DFT results

In the lab, Mg2Si (Fm-3m) shows a Poisson's ratio of 0.18 and a Debye temperature of 578 K (from elastic constants, from measured elastic constants). According to PET-OMAD-S (machine-learned potential), Mg2Si (magnesium silicide) (No. 225) has a νH of 0.186, a longitudinal wave velocity of the polycrystalline aggregate of 7.260 km/s, a S-wave velocity of the polycrystalline material of 4.508 km/s and a θD from elastic constants of 535.7 K. At the DFT (LDA) level, Ca3AsCl3 (No. 221) (same cell size and shape as Ca3PCl3) shows a νH of 0.245, a longitudinal wave velocity of the polycrystalline aggregate of 5.694 km/s, a S-wave velocity of the polycrystalline material of 3.310 km/s and a θD from elastic constants of 375.5 K. According to DFT-PBEsol, CaI2 (calcium iodide) (No. 58) (remark: doubtful) has a νH of 0.302. As measured, Sn (I41/amd) at ambient pressure has a longitudinal speed of sound of 3300 m/s (293 K) and a transverse speed of sound of 1.61 km/s. As measured, Sn (gray, Fd-3m) at ambient pressure has a Debye temperature of 210 K. As measured, Sn (tetragonal, I41/amd) at ambient pressure has a Poisson's ratio of 0.33 (298 K). According to DFT-PBEsol, alpha-tin (at 6 gigapascals) has a νH of 0.352, a longitudinal wave velocity of the polycrystalline aggregate of 3.974 km/s, a S-wave velocity of the polycrystalline material of 1.898 km/s and a θD from elastic constants of 201.7 K. As measured, TiC (Fm-3m) has a Poisson's ratio of 0.182 (rock salt), a longitudinal speed of sound of 10.12 km/s (ceramic, ultrasonic pulse-echo), a transverse speed of sound of 6.1 km/s (ceramic, 96% dense, pulse-echo ultrasonic) and a Debye temperature of 935 K (300 K). According to optB88-vdW, rock-salt TiC (Fm-3m) has a νH of 0.214, a longitudinal wave velocity of the polycrystalline aggregate of 10.07 km/s, a S-wave velocity of the polycrystalline material of 6.077 km/s and a θD from elastic constants of 922.2 K. According to DFT-PBEsol, rocksalt strontium selenide has a νH of 0.235, a longitudinal wave velocity of the polycrystalline aggregate of 4.262 km/s, a S-wave velocity of the polycrystalline material of 2.508 km/s and a θD from elastic constants of 267.1 K. At the DFT-PBEsol level, cubic perovskite cesium calcium fluoride shows a νH of 0.269, a longitudinal wave velocity of the polycrystalline aggregate of 4.713 km/s, a S-wave velocity of the polycrystalline material of 2.649 km/s and a θD from elastic constants of 333.6 K. According to DFT-PBEsol, PtBiSe (No. 198) has a νH of 0.350, a longitudinal wave velocity of the polycrystalline aggregate of 3.609 km/s, a S-wave velocity of the polycrystalline material of 1.735 km/s and a θD from elastic constants of 206.2 K. Experimentally, unstrained BN (F-43m) has a Debye temperature of 1860 K (calorimetric, T→0 limit from published cryogenic heat capacities). Experimentally, unstrained BN (cubic, F-43m) has a Poisson's ratio of 0.15. Experimentally, unstrained BN (zinc blende, F-43m) has a transverse speed of sound of 10780 m/s, or 10.78 km/s (average calculated from measured elastic moduli). Experimentally, unstrained BN (zincblende, F-43m) has a longitudinal speed of sound of 16420 m/s (orientational average, from measured elastic moduli). At the DFT-PBEsol level, c-boron nitride (under biaxial strain of +1% in the (001) plane) shows a νH of 0.114, a longitudinal wave velocity of the polycrystalline aggregate of 15.86 km/s, a S-wave velocity of the polycrystalline material of 10.47 km/s and a θD from elastic constants of 1882 K. Experimentally, ZnS (F-43m) has a Poisson's ratio of 0.31 (sphalerite), a longitudinal speed of sound of 5.398 km/s (295 K, Voigt-Reuss-Hill average of measured elastic constants), a transverse speed of sound of 2.56 km/s (sphalerite, mean value for mineral) and a Debye temperature of 315 K (cubic, 300 K). According to AM05, sphalerite (zinc sulfide) has a νH of 0.298, a longitudinal wave velocity of the polycrystalline aggregate of 5.417 km/s, a S-wave velocity of the polycrystalline material of 2.905 km/s and a θD from elastic constants of 359.5 K. Experiment gives ScN (Fm-3m) a Debye temperature of 721 K. At the PET-OMAD-S (machine-learned potential) level, cubic scandium nitride shows a νH of 0.170, a longitudinal wave velocity of the polycrystalline aggregate of 9.634 km/s, a S-wave velocity of the polycrystalline material of 6.075 km/s and a θD from elastic constants of 891.4 K. According to DFT-PBEsol, Li2O (lithium oxide) (No. 225) has a νH of 0.168, a longitudinal wave velocity of the polycrystalline aggregate of 9.291 km/s, a S-wave velocity of the polycrystalline material of 5.869 km/s and a θD from elastic constants of 960.6 K. At the PET-OMAD-S (machine-learned potential) level, YAg (No. 166) shows a νH of 0.320, a longitudinal wave velocity of the polycrystalline aggregate of 3.834 km/s, a S-wave velocity of the polycrystalline material of 1.971 km/s and a θD from elastic constants of 231.2 K. At the DFT-PBEsol level, NbMo3 (No. 10) shows a νH of 0.312, a longitudinal wave velocity of the polycrystalline aggregate of 6.345 km/s, a S-wave velocity of the polycrystalline material of 3.319 km/s and a θD from elastic constants of 440.6 K. At the DFT-PBEsol level, Fe3Ag (No. 221) shows a νH of 0.345, a longitudinal wave velocity of the polycrystalline aggregate of 5.371 km/s, a S-wave velocity of the polycrystalline material of 2.610 km/s and a θD from elastic constants of 375.4 K. Measurements on RbCl (Fm-3m) at ambient pressure find a transverse speed of sound of 1.658 km/s (isotropic speed) and a Debye temperature of 165 K. Measurements on RbCl (cubic, Fm-3m) at ambient pressure find a Poisson's ratio of 0.29 (293 K, polycrystalline average calculated from single-crystal elastic data). Measurements on RbCl (rock salt, Fm-3m) at ambient pressure find a longitudinal speed of sound of 3.07 km/s (298 K, Hill average from single-crystal stiffnesses, ultrasonic pulse). At the DFT-PBE level, rock-salt RbCl (Fm-3m) (at 2 GPa) shows a νH of 0.330, a longitudinal wave velocity of the polycrystalline aggregate of 3.468 km/s, a S-wave velocity of the polycrystalline material of 1.746 km/s and a θD from elastic constants of 180.3 K. In the lab, RbI (Fm-3m) shows a Poisson's ratio of 0.303 (isotropic average of measured elastic constants), a longitudinal speed of sound of 2.25 km/s (at 298 K), a transverse speed of sound of 1.16 km/s (B1, polycrystal) and a Debye temperature of 107.8 K (NaCl structure, from elastic constants, near 0 K). At the DFT-PBEsol level, rocksalt rubidium iodide (No. 225) shows a νH of 0.294, a longitudinal wave velocity of the polycrystalline aggregate of 2.232 km/s, a S-wave velocity of the polycrystalline material of 1.206 km/s and a θD from elastic constants of 109.9 K. Measurements on BP (F-43m) at ambient pressure find a Poisson's ratio of 0.15 (polycrystal, derived from nanoindentation modulus and X-ray bulk modulus) and a Debye temperature of 985 K. At the DFT-PBEsol level, zincblende boron phosphide (at 5 gigapascals) shows a νH of 0.152, a longitudinal wave velocity of the polycrystalline aggregate of 11.58 km/s, a S-wave velocity of the polycrystalline material of 7.417 km/s and a θD from elastic constants of 1084 K. In the lab, RbF (Fm-3m) shows a Poisson's ratio of 0.276 (298.15 K), a longitudinal speed of sound of 3.42 km/s (rock salt, polycrystal), a transverse speed of sound of 1.82 km/s (rock salt, polycrystal) and a Debye temperature of 221 K (rocksalt, calorimetric, low-temperature limit). According to DFT-PBE, rocksalt rubidium fluoride (No. 225) has a νH of 0.275, a longitudinal wave velocity of the polycrystalline aggregate of 3.421 km/s, a S-wave velocity of the polycrystalline material of 1.905 km/s and a θD from elastic constants of 220.1 K. Experiment gives MgO (Fm-3m) at ambient pressure a Poisson's ratio of 0.18 (298 K). Experiment gives MgO (periclase, Fm-3m) at ambient pressure a transverse speed of sound of 6.01 km/s (298 K, isotropic average from elastic moduli) and a Debye temperature of 946 K (single crystal). Experiment gives MgO (rock salt, Fm-3m) at ambient pressure a longitudinal speed of sound of 9.71 km/s (polycrystal). At the DFT-PBEsol level, MgO (magnesium oxide) (No. 225) (at 3 gigapascals) shows a νH of 0.192, a longitudinal wave velocity of the polycrystalline aggregate of 9.747 km/s, a S-wave velocity of the polycrystalline material of 6.021 km/s and a θD from elastic constants of 943.5 K. According to DFT-PBEsol, Ti3AlGe (No. 221) has a νH of 0.308. Experimentally, RbBr (Fm-3m) has a Poisson's ratio of 0.29 (polycrystal, 298 K), a longitudinal speed of sound of 2.587 km/s (NaCl structure, polycrystal, derived from elastic constants and density, VRH average), a transverse speed of sound of 1.403 km/s (isotropic speed) and a Debye temperature of 130 K (calorimetric, fit at T near theta/2). At the PET-OMAD-S (machine-learned potential) level, rocksalt rubidium bromide shows a νH of 0.269, a longitudinal wave velocity of the polycrystalline aggregate of 2.505 km/s, a S-wave velocity of the polycrystalline material of 1.408 km/s and a θD from elastic constants of 136.3 K. Measurements on LiI (Fm-3m) find a Poisson's ratio of 0.261 (rock salt, single crystal, 295 K, Hill average of single-crystal constants, ultrasonic pulse), a longitudinal speed of sound of 2.846 km/s (isotropic speed), a transverse speed of sound of 1.609 km/s (NaCl structure, polycrystal, derived from elastic constants and density, VRH average) and a Debye temperature of 176 K (from elastic constants). According to DFT-PBEsol, LiI (lithium iodide) (No. 225) has a νH of 0.228, a longitudinal wave velocity of the polycrystalline aggregate of 3.145 km/s, a S-wave velocity of the polycrystalline material of 1.866 km/s and a θD from elastic constants of 208.5 K. According to DFT-PBEsol, Sc3PbC (No. 221) has a νH of 0.188, a longitudinal wave velocity of the polycrystalline aggregate of 5.798 km/s, a S-wave velocity of the polycrystalline material of 3.596 km/s and a θD from elastic constants of 447.5 K.